formula, symmetry, system, functional, remark, result, experimental value
ordered WSe0.5Te1.5, -, "2D sheet, +0.75% in-plane uniaxial strain perpendicular to the shortest lattice vector", HSE06@PBE, -, calculated band gap 1.64 eV, -
Na3H6TaO7, R3, +0.8% (0001) biaxial strain, HSE, -, calculated band gap 5.90 eV, -
NiPt, Pmmn, -, GGA-PBEsol, -, "density of states within about 0.2 eV of the Fermi level 1.523 states/eV per atom; spin polarisation near the Fermi level -56.04 %; largest spin moment on one atom 0.733 μB; Drude plasma energy (mean over directions) 6.094 eV; resistivity times mean free path, ρλ (mean over directions) 5.822 10⁻¹⁶ Ω m²", "Ni0.5Pt0.5 (alloy, Fm-3m): ordered moment 0.28 μB (for Ni, magnetic diffuse neutron scattering)"
HfSi5Ge6, C2, -, SevenNet-l3i5 (machine-learned potential), -, formation energy 0.14 eV per atom, -
cobalt(II) chloride (CoCl2), -, 2D sheet, GGA-PBE, -, largest spin moment on one atom 2.513 μB, -
GaAlPSb, R3m, -, GGA-PBEsol, -, volume 24.6 Å³ per atom, -
ordered InP0.75As0.25, Cm, +1% (001) biaxial strain, MACE-MPA-0 (machine-learned potential), -, "energy relative to the unstrained cell 1.626 meV/atom; mean in-plane stress, positive in tension 0.946 GPa", -
ordered Pt2Ge0.5Si0.5, C2/m, -, MACE-MPA-0 (machine-learned potential), -, formation energy -0.39 eV per atom, -
ZnHgSeTe, P2, -, GGA-PBEsol, -, volume 25.1 Å³ per atom, -
CdSnSi2O7, C2, -0.75% biaxial strain in the (001) plane, GGA-PBE, -, longest distance from Sn to its first shell of neighbours 2.103 Å; strain normal to the (001) plane 0.786 %, -
Zn2Cd4SeS5, P3m1, -, GGA-PBEsol, -, bulk modulus 63 GPa, -
SnGe, F-43m, +1.5% biaxial strain in the (001) plane, GFN1-xTB (tight binding), -, "energy relative to the unstrained cell 2.754 meV/atom; mean in-plane stress, positive in tension 1.016 GPa", -
anti-NiAs-type niobium nitride, -, starting from the NiAs-type structure, LDA, -, density of states at the Fermi level 0.312 states/eV per atom; mean Fermi velocity 4.364 10⁵ m/s, -
arsenopyrite-type cobalt diantimonide, -, -, GGA-PBE, -, density of states within about 0.4 eV of the Fermi level 0.309 states/eV per atom, -
magnesium germanium nitride (MgGeN2), R3m, -, r²SCAN, -, calculated band gap 0.61 eV, "MgGeN2 (Pna21): band gap 4.28 eV (film, optical transmittance)"
diamond (carbon), -, +3% (110) biaxial strain, PET-OMat-S+D3(BJ) (machine-learned potential), -, lowest optical phonon at the zone centre (negative if imaginary) 1159 cm⁻¹, -
hexagonal niobium diboride, -, -, PET-MAD-S 1.6 (machine-learned potential), -, bulk modulus 198 GPa, -
GeSnSbCl, Amm2, -, PET-OMAD-S (machine-learned potential), -, bulk modulus 54 GPa, -
Cd2AsCl, P3m1, "ε = +2% along [0001], all other strain components zero", GGA-PBEsol, -, "energy relative to the unstrained cell 0.584 meV/atom; uniaxial stress, positive in tension 0.587 GPa", -
CSi2, C2/m, -, GGA-PBE, -, volume 13.5 Å³ per atom, -
Ni2TlAl, P4/mmm, -, PW91, -, density of states within about 0.2 eV of the Fermi level 0.475 states/eV per atom; mean Fermi velocity 6.536 10⁵ m/s, -
Ni8CoFe3, P2/m, "ε = +2.25% along [001], all other strain components zero", GGA-PBE, -, "density of states within about 0.4 eV of the Fermi level 0.836 states/eV per atom; spin polarisation near the Fermi level -56.93 %; largest spin moment on one atom 2.923 μB; energy relative to the unstrained cell 5.415 meV/atom; uniaxial stress, positive in tension 6.647 GPa", -
Ni3GeSi2, Pmm2, "+2% (001) biaxial strain, out-of-plane dimension fixed", GGA-PBE, -, "density of states within about 0.4 eV of the Fermi level 0.318 states/eV per atom; energy relative to the unstrained cell 9.809 meV/atom; mean in-plane stress, positive in tension 6.132 GPa", -
WTiO5, Amm2, -, PET-OMat-S (machine-learned potential), without LO-TO splitting, highest zone-center phonon frequency 808 cm⁻¹, -
Ga4GeTe7, P-3m1, lattice parameters set to Sc4GeTe7 values, r2SCAN+rVV10, -, mean distance to the nearest neighbour 2.815 Å; mean distance from the Ga site to its 6 nearest neighbours 2.916 Å, -
Ba4Zr3TiO12, P4/mmm, -, r²SCAN, -, volume 14.4 Å³ per atom, -
LaCaNa3Se4, P-43m, -, GGA-PBEsol, -, formation energy -1.27 eV per atom, -
CdPbF4, P4/mmm, -, GGA-PBE, -, volume 15.7 Å³ per atom, -
potassium iodide (KI), -, "2D sheet, lattice parameters set to TlI values", GGA-PBE, -, ionization potential 5.79 eV, -
Hf6CN5, C2/m, -, GGA-PBE, -, density of states within about 0.4 eV of the Fermi level 0.254 states/eV per atom, -
Mo2WTa2, C2/m, +1.5% (001) biaxial strain, EAM (force field), -, volume 16.8 Å³ per atom, -
Si3C, P-4m2, +2.4% (001) biaxial strain, r²SCAN, -, "density of states within about 0.2 eV of the Fermi level 0.055 states/eV per atom; energy relative to the unstrained cell 12.66 meV/atom; mean in-plane stress, positive in tension 5.685 GPa", -